First-principles data

Formula  Symmetry  Case  Method  Remark  top zone-centre optical mode [1/cm]  measured
CoPdNi2Ge4  Pm  -  PET-OMat-S (machine-learned potential)  without LO-TO splitting  272  -
gamma-indium monoselenide  -  +2.25% strain along the [11-20] axis, no transverse cell relaxation  PBE+D3(BJ)  without LO-TO splitting  217  unstrained InSe (gamma (layered), R3m): highest zone-centre phonon 227 cm⁻¹ (Raman)
cubic AgMo3  Pm-3m  -  r²SCAN+rVV10  without LO-TO splitting  242  -
15R-zinc sulfide  -  at a pressure of 6 GPa  DFT-PBEsol  without LO-TO splitting  368  ZnS (F-43m) at ambient pressure: highest zone-centre phonon 277 cm⁻¹ (Raman scattering at room temperature)
trigonal Sn4Ge9Si3  P3m1  -  DFT-PBEsol  without LO-TO splitting  374  -
orthorhombic SnPb3S4  Cmmm  at a pressure of 4 GPa  CHGNet 0.3.0 (machine-learned potential)  without LO-TO splitting  217  -
hexagonal AuAg2In  P-6m2  -  DFT-PBEsol  without LO-TO splitting  165  -
tetragonal Cd2ZnS2Se  I-4m2  +0.5% equibiaxial strain in (001)  DFT (LDA)  without LO-TO splitting  307  -